{"compound": "orthorhombic Hf2Al3", "space_group": "Fdd2", "method": "DFT (PBEsol)", "volume [Å³/atom]": 17.8}
{"compound": "trigonal Cd2ZnSeTe2", "space_group": "P3m1", "method": "DFT (PBEsol)", "volume [Å³/atom]": 29.8}
{"compound": "rhombohedral Bi2Te3", "space_group": "R-3m", "method": "DFT (LDA)", "volume [Å³/atom]": 33.2, "measured": "volume 33.87 Å³/atom (diffraction)"}
{"compound": "orthorhombic CuBiS2", "space_group": "Pnma", "method": "DFT (PBEsol)", "volume [Å³/atom]": 21.2, "measured": "volume 21.85 Å³/atom (diffraction)"}
{"compound": "trigonal ordered AlAs0.5P0.5", "space_group": "P3m1", "method": "SevenNet-0+D3(BJ) (machine-learned potential)", "volume [Å³/atom]": 21.5}
{"compound": "monoclinic SnPtSe4", "space_group": "C2/m", "method": "PBE+D3(BJ)", "volume [Å³/atom]": 22.9}
{"compound": "orthorhombic BAl2P2As", "space_group": "Imm2", "method": "DFT (r2SCAN)", "volume [Å³/atom]": 18.1}
{"compound": "triclinic Au6CdZrSe4S2", "space_group": "P1", "method": "DFT (PBEsol)", "volume [Å³/atom]": 23.5}
{"compound": "tetragonal Mg2SnZnO4", "space_group": "I4mm", "method": "SevenNet-l3i5 (machine-learned potential)", "volume [Å³/atom]": 12.2}
{"compound": "AlIn5P3As3", "space_group": "Pm", "method": "PET-OMAD-S (machine-learned potential)", "volume [Å³/atom]": 25.9}
{"compound": "B1 KF", "method": "PET-OMat-S (machine-learned potential)", "volume [Å³/atom]": 19.9, "measured": "volume 19.11 Å³/atom (diffraction)"}
{"compound": "trigonal TiCr3Fe4S8", "space_group": "P-3m1", "method": "SevenNet-l3i5 (machine-learned potential)", "remark": "not the ground state; doubtful: it relaxed to a cell whose proportions differ from the given one's by over 8%", "volume [Å³/atom]": 12.8}
{"compound": "ellisite (Tl3AsS3)", "space_group": "R3m", "method": "MACE-MPA-0 (machine-learned potential)", "volume [Å³/atom]": 28.7, "measured": "volume 26.41 Å³/atom (diffraction)"}
{"compound": "monoclinic BaTeO3", "space_group": "P2_1/m", "method": "SevenNet-0+D3(BJ) (machine-learned potential)", "volume [Å³/atom]": 18.8, "measured": "volume 18.76 Å³/atom (diffraction)"}
{"compound": "NaSbTeSe", "space_group": "P2/m", "method": "DFT (r2SCAN)", "volume [Å³/atom]": 29.0}
{"compound": "cubic ordered CsCd0.5Hg0.5Br3", "space_group": "Fm-3m", "method": "DFT (PBEsol)", "volume [Å³/atom]": 33.6}
{"compound": "orthorhombic OsS2", "space_group": "Pnnm", "method": "DFT (PBEsol)", "volume [Å³/atom]": 15.2, "measured": "OsS2 (Pa-3): volume 14.79 Å³/atom (diffraction)"}
{"compound": "Hf2Nb3", "space_group": "Fmmm", "method": "DFT (PBE)", "volume [Å³/atom]": 19.7}
{"compound": "monoclinic ordered ZnGa0.5Al0.5InO4", "space_group": "C2/m", "method": "MACE-MPA-0+D3(BJ) (machine-learned potential)", "volume [Å³/atom]": 11.5}
{"compound": "tetragonal KFe2As2", "space_group": "I4/mmm", "method": "DFT (PBE)", "volume [Å³/atom]": 19.9}
{"compound": "orthorhombic MoSSe", "space_group": "Imm2", "method": "PET-OMat-S+D3(BJ) (machine-learned potential)", "volume [Å³/atom]": 18.6}
{"compound": "tetragonal WGeSi", "space_group": "I4mm", "method": "PET-MAD-S 1.6 (machine-learned potential)", "volume [Å³/atom]": 14.2}
{"compound": "orthorhombic ordered In0.75Ga0.25P", "space_group": "Amm2", "method": "PBE+D3(BJ)", "volume [Å³/atom]": 24.4}
{"compound": "Sc2ZnAl", "space_group": "Fm-3m", "method": "DFT (PBEsol)", "volume [Å³/atom]": 18.5}
{"compound": "orthorhombic CoIr2Si6", "space_group": "Immm", "method": "DFT (PBEsol)", "volume [Å³/atom]": 14.3}
{"compound": "B20 MnSi", "method": "MACE-MPA-0 (machine-learned potential)", "volume [Å³/atom]": 11.8, "measured": "volume 11.82 Å³/atom (diffraction)"}
{"compound": "orthorhombic ordered NbAs0.5P0.5", "space_group": "Imm2", "method": "PET-OMat-S (machine-learned potential)", "volume [Å³/atom]": 17.0}
{"compound": "monoclinic BiSbTe3", "space_group": "P2/m", "method": "DFT (LDA)", "volume [Å³/atom]": 32.8}
{"compound": "Sc2TaNbO8", "space_group": "P2", "method": "DFT (PBE)", "volume [Å³/atom]": 11.9}
{"compound": "SnSi2Ge3", "space_group": "P1", "method": "PET-OMat-S (machine-learned potential)", "volume [Å³/atom]": 24.3}
{"compound": "MgSn3Ge2Si2N8", "space_group": "P1", "method": "DFT (PBE)", "volume [Å³/atom]": 13.3}
{"compound": "monoclinic GaB5As6", "space_group": "Cm", "method": "DFT (r2SCAN)", "volume [Å³/atom]": 15.0}